Formula  Symmetry  System  Method  Result  measured
Pb2ZrO4  I4/mmm  at 12 GPa  TPSS  computed E_g (direct) 1.883 eV  -
La2 Mo1 N6 W1  R3, #146  constrained to the Lu2MoWN6 lattice  DFT-HSE06  computed E_g (direct) 1.970 eV; median photon energy hν for optical transitions 4.619 eV  -
Al2 B3 Ga2 N7  Imm2, #44  -  DFT-HSE06  computed E_g (direct) 4.441 eV  -
hexaindium heptasulfide  P21/m, #11  ε_biax = -1.5% in the (001) plane  BEEF-vdW  computed E_g (direct) 0.356 eV  unstrained In6S7 (P21/m): band gap = 0.93 eV (optical band-edge spectroscopy)
Ge4 Pb1 Si10 Sn1  Amm2, #38  (010) in-plane biaxial strain of +1.5%, no out-of-plane cell relaxation  evGW@r2SCAN  computed E_g (direct) 0.877 eV  -
Cs3VTe4  I-43m  -  DFT (LDA)  computed E_g (direct) 0.814 eV  -
Al3 Ga5 S3 Se5  P3m1, #156  ε_[1-100] = +1.5%, uniaxial  PBE0  computed E_g (direct) 2.878 eV  -
trilithium vanadate  C2/m, #12  constrained to the Li3NbO4 lattice  DFT-PBEsol  computed E_g (direct) 1.173 eV  unstrained Li3VO4 (Pmn21): optical gap = 3.87 eV (single crystal, UV-visible transmission edge)